First-principles data

| Compound | Space group | System | experiment | Functional | Remark | Result |
|---|---|---|---|---|---|---|
| RaO (radium oxide) | F-43m, #216 | - | - | GAM | - | transverse speed of sound in a polycrystal 1.241 km/s; elastic Debye temperature 134.5 K |
| ilmenite cadmium metastannate | - | -1% uniaxial strain along [11-20] | - | LDA | - | volume 12.7 Å³/atom |
| La2CuSn6 | Amm2 | +2% biaxial strain in the (001) plane | - | r²SCAN | - | longest distance from Cu to its first shell of neighbours 2.648 Å; strain normal to the (001) plane -1.051 % |
| HfTe$_{6}$VW | P3m1, #156 | - | - | MN15-L | - | density of states within about 0.2 eV of the Fermi level 0.488 states/eV per atom; spin polarisation near the Fermi level 44.35 %; largest spin moment on one atom 2.034 μB |
| BiInSn | P-43m, #215 | on the lattice of AuSnBi | - | HISS | - | theoretical band gap 0.00 eV |
| Mo$_{4}$Ta$_{3}$ | R3m, #160 | - | - | PBEsol | - | density of states within about 0.2 eV of the Fermi level 0.514 states/eV per atom; energy relative to the I4/mmm structure 54.20 meV/atom |
| Al$_{3}$Ga$_{2}$N$_{8}$Sc$_{3}$ | Cmm2, #35 | - | - | WC | - | theoretical band gap 2.52 eV |
| B$_{3}$Ta$_{3}$W | R3m, #160 | - | - | r²SCAN | - | volume 12.9 Å³/atom |
| MnS$_{2}$Se$_{4}$Ta$_{2}$ | P3m1, #156 | - | - | r²SCAN | - | net magnetic moment 0.50 μB/atom |
| Al$_{3}$Au$_{3}$ScZr$_{2}$ | Amm2, #38 | +2% biaxial strain in the (001) plane, other dimensions held | - | rSCAN | - | theoretical band gap 0.00 eV |
| Ag$_{2}$SSe$_{2}$Si | Cmc2$_{1}$, #36 | - | - | HSE06 | - | formation energy -0.39 eV/atom |
| C$_{18}$H$_{4}$Cl$_{4}$N$_{4}$S$_{4}$ | P-1, #2 | - | volume 13.47 Å³/atom (93 K, diffraction) | rVV10 | - | volume 13.4 Å³/atom |
| ClF$_{3}$H$_{2}$Li$_{6}$ | Cm, #8 | - | - | SevenNet-0 (machine-learned potential) | doubtful: it relaxed to a cell whose proportions differ from the given one's by over 8% | volume 10.3 Å³/atom |
| 4H-metallic silver | - | -1% uniaxial strain along [11-20] | - | PBEsol | - | density of states within about 0.2 eV of the Fermi level 0.270 states/eV per atom; mean Fermi velocity 13.70 10⁵ m/s; energy relative to the unstrained cell 0.572 meV/atom; uniaxial stress, positive in tension -1.171 GPa |
| ordered Cd$_{0.5}$Zn$_{0.5}$Se | Pmc2$_{1}$, #26 | - | Cd0.5Zn0.5Se (alloy, F-43m): band gap 2.1 eV (experimental value quoted from Adachi's 2009 compilation) | HSE06 | - | theoretical smallest direct gap 1.846 eV; hole mass (harmonic mean over directions) 0.352 m_e |
| FeS$_{6}$Ti$_{3}$ | R-3, #148 | - | - | r²SCAN | - | volume 16.4 Å³/atom |
| ordered Hg$_{0.6}$Zn$_{0.4}$Se | R3m, #160 | - | - | Stillinger-Weber (force field) | without LO-TO splitting | highest zone-center phonon frequency 319 cm-1 |
| CNSc$_{2}$Y$_{6}$ | P4/mmm, #123 | - | - | OFR2 | - | density of states within about 0.2 eV of the Fermi level 1.456 states/eV per atom |
| Ge$_{3}$PbTe$_{4}$ | Pm, #6 | - | - | r²SCAN | - | energy relative to the R3m order -10.70 meV/atom |
| GaVO4 | P2/c | - | - | PBEsol | - | mean electron effective mass 1.50 m_e |
| Sb$_{3}$ScSe$_{6}$ | R-3m, #166 | -0.5% biaxial strain in the (0001) plane | - | r2SCAN+rVV10 | - | lattice constant a 3.968 Å; lattice constant c 116.4 Å; density 5.551 g/cm³; mean distance to the nearest neighbour 2.773 Å; shortest distance from Sc to its first shell of neighbours 2.626 Å; longest distance from Sc to its first shell of neighbours 2.865 Å |
| C$_{10}$H$_{2}$I$_{2}$O$_{2}$S$_{2}$ | C2/c, #15 | - | - | r2SCAN+rVV10 | - | hole mass (harmonic mean over directions) 1.727 m_e |
| NiSi$_{4}$Ta$_{2}$Ti | Pmm2, #25 | at 6 GPa | - | PBEsol | - | density of states within about 0.2 eV of the Fermi level 0.674 states/eV per atom |
| IrO$_{8}$SSe | Cm, #8 | - | - | HSE06+D3(BJ) | doubtful: it includes the strain energy of another functional's geometry | formation energy -0.73 eV/atom |
| AsTeY$_{2}$ | R-3m, #166 | - | - | HSE06 | - | theoretical band gap 0.00 eV |
| Sc3Ni2Cd | P4/mmm | - | - | PET-OMat-S (machine-learned potential) | without LO-TO splitting | highest zone-center phonon frequency 256 cm-1 |
| O$_{12}$PbSnSr$_{8}$ | R-3, #148 | +2% uniaxial strain along [11-20], other dimensions held | - | r²SCAN | - | median energy of the optical transitions 8.542 eV; energy relative to the unstrained cell 2.364 meV/atom; uniaxial stress, positive in tension 2.630 GPa |
| Ag2Mo2O7 | P-1 | - | - | PBEsol | - | shear modulus (Hill average) 16.29 GPa; Young's modulus (Hill average) 44.71 GPa; Poisson's ratio (Hill average) 0.372; longitudinal speed of sound in a polycrystal 3.697 km/s; transverse speed of sound in a polycrystal 1.667 km/s |
| C$_{32}$H$_{26}$N$_{2}$O$_{4}$ | P-1, #2 | - | - | HSE06+D3(BJ) | doubtful: the cell isn't fully relaxed | theoretical smallest direct gap 1.500 eV; shear modulus (Hill average) 4.10 GPa; Young's modulus (Hill average) 11.02 GPa; Poisson's ratio (Hill average) 0.342 |
| Al$_{2}$C$_{2}$NbZr$_{3}$ | P-3m1, #164 | P-3m1 order with 17% unlike pairs | - | MACE-MPA-0 (machine-learned potential) | - | shear modulus (Hill average) 81.83 GPa; Young's modulus (Hill average) 204.7 GPa; highest zone-centre vibration of the computed cell 495.2 cm⁻¹; energy relative to the P3m1 order 0.051 meV/atom; Poisson's ratio (Hill average) 0.251; longitudinal speed of sound in a polycrystal 6.653 km/s |
| Ta3NbRu4 | I4/mmm | +1.6% uniaxial strain along [110], other dimensions held | - | PET-MAD-S 1.6 (machine-learned potential) | - | energy relative to the unstrained cell 3.748 meV/atom; uniaxial stress, positive in tension 4.635 GPa |
| Mg$_{3}$N$_{3}$P | P6$_{3}$/mmc, #194 | at 6 GPa | - | AM05 | - | volume 12.6 Å³/atom |